Measurements on unstrained MgTi2O5 (Cmcm) find a volume of 11.37 Å³/atom (diffraction). Within PET-OMAD-S (machine-learned potential), karrooite (MgTi2O5) in Cmcm ((010) in-plane biaxial strain of +0.8%) is found to have a cell volume per atom of 11.4 Å^3/atom.
Within r2SCAN+rVV10, ordered Ta0.25Nb0.75C in P21/m (at 3 GPa) is found to have a cell volume per atom of 11.2 Å^3/atom.
Experimentally, unstrained BaCu2O2 (I41/amd) has a volume of 16.48 Å³/atom (diffraction). BaCu2O2 in I41/amd (-1.5% biaxial strain in the (110) plane) was studied in PET-OMAD-S (machine-learned potential), where its cell volume per atom equals 16.0 Å^3/atom.
Within MACE-MPA-0 (machine-learned potential), LuZr8 in P6/mmm is found to have a polycrystalline shear modulus in the Voigt-Reuss-Hill approximation of 41.36 GPa, a VRH Young's modulus of 108.0 GPa, a C11 of 157.3 GPa, a C12 of 69.17 GPa, a C13 of 55.09 GPa and a C33 of 158.7 GPa.
GaIn2N3 in Amm2 was studied in PET-MAD-S 1.6 (machine-learned potential) (remark: without LO-TO splitting), where its ω_max(Γ) equals 695 1/cm.
Rb2AgAuH6 in I4/mmm was studied in GGA-PBEsol, where its polycrystalline shear modulus in the Voigt-Reuss-Hill approximation equals 12.06 GPa, its VRH Young's modulus equals 29.51 GPa, its C11 equals 34.56 GPa, its C12 equals 4.12 GPa and its C13 equals 13.28 GPa.
WTiSi2 in Pmn21 ((010) in-plane biaxial strain of -3.6%) was studied in LDA, where its DOS within ~0.2 eV of EF equals 0.681 states/eV per atom, its strain-induced change in total energy equals 40.64 meV/atom and its mean in-plane normal stress in the tension-positive convention equals -12.71 GPa.
Within r2SCAN+D3(BJ), CI3F3Ge in C2/m is found to have a formation energy from the elements of -1.13 eV/atom.
tetra-auricupride (AuCu) ((100) in-plane biaxial strain of -4.5%) was studied in HSE, where its calculated Eg equals 0.00 eV.
ScFe2CoC in P4/mmm was studied in PBEsol+DMFT, where its largest local d moment surviving at long times in the paramagnet equals 0.834 μB, its maximum equal-time d-shell moment equals 1.913 μB and its effective mass enhancement equals 2.148.
Within r²SCAN, In2Al3AsBi4 in R3m (on the lattice of In2Al3AsSb4) is found to have a mean nearest-neighbor separation of 2.640 angstrom and a mean distance between the bismuth site and the 4 closest atoms of 2.728 angstrom.
Within GGA-PBEsol, PbZn3Se3Te in Imm2 is found to have a formation energy from the elements of -0.42 eV/atom.
V5Tl in Cmmm was studied in HISS+SOC, where its cell volume per atom equals 14.3 Å^3/atom.
Cd5MnPt6 in Immm was studied in r²SCAN, where its calculated density equals 14.83 g/cc, its mean nearest-neighbor separation equals 2.790 angstrom, its unit-cell parameter a equals 4.193 angstrom, its unit cell dimension b equals 7.616 angstrom, its cell parameter along the c axis equals 12.54 angstrom and its mean distance between the cadmium site and the 12 closest atoms equals 2.880 angstrom.
Within PET-MAD-S 1.6 (machine-learned potential), Al5Ga3N4As4 in R3m (remark: without LO-TO splitting) is found to have an ω_max(Γ) of 770 1/cm.
Within GGA-PBEsol, ScNb2O6 in P21 is found to have a cell volume per atom of 11.8 Å^3/atom.
Sn3Si5C8 in P3m1 (on the lattice of Ge3Si5C8) was studied in rev-vdW-DF2, where its mean nearest-neighbor separation equals 1.864 angstrom and its average distance from the Sn site to the atoms in its nearest-neighbour shell equals 2.274 angstrom.
Within r²SCAN, K2SCl4Br2 in I4/mmm is found to have an average electron effective mass of 0.45 m₀.
Within vdW-DF-cx, PdCrTe4 in P2/m is found to have a formation energy from the elements of -0.21 eV/atom.
Within LDA, Mn7Ge in Fm-3m (remark: doubtful: it includes the strain energy of another functional's geometry) is found to have a formation energy from the elements of 0.86 eV/atom.
Within GGA-PBEsol, ordered Sr2Al2.5Ga0.5 in Amm2 is found to have a bulk elastic modulus of 37 GPa.
Li3SbS3 in R-3 was studied in MACE-MPA-0 (machine-learned potential), where its cell volume per atom equals 20.7 Å^3/atom.
AlBN2 in P3m1 ((0001) in-plane biaxial strain of +1.5%) was studied in r²SCAN, where its calculated lowest direct bandgap equals 5.391 eV.
Within HSE, HfGeO4 in I-4m2 is found to have a C33 of 284.1 GPa, a C44 of 52.05 GPa, a Poisson's ratio νH in the Hill approximation of 0.350, a vL (polycrystal) of 6.332 km/s, a vt (polycrystal) of 3.041 km/s and a θD^el of 441.9 K.
MgZnSc4Se8 in F-43m (+1% biaxial strain parallel to (001), zero out-of-plane strain) was studied in GGA-PBEsol, where its calculated lowest direct bandgap equals 0.443 eV.
ordered In0.5Al0.5Sb in R3m ((0001) in-plane biaxial strain of -2%) was studied in r²SCAN, where its calculated lowest direct bandgap equals 0.889 eV.
Within DD-r2SCANH, C22H18O2 in P-1 (at 1 GPa) is found to have a calculated Eg of 4.32 eV.
Within HSE, Sr2Sc2O5 in P4/mmm (-3% uniaxial deformation along [100], cell otherwise fixed) is found to have an average electron effective mass of 0.74 m₀.
CePd2In in Fm-3m was studied in GGA-PBEsol, where its lowest q = 0 optical phonon frequency ν_opt (minus sign if imaginary) equals 32.40 1/cm.
Sn2BO3Br in P321 was studied in LAK, where its cell volume per atom equals 20.4 Å^3/atom.
Co2PtNi2Al5 in P4mm was studied in HSE, where its calculated Eg equals 0.00 eV.
Ta3Al2S6 in R32 was studied in sX-LDA, where its calculated Eg equals 0.00 eV.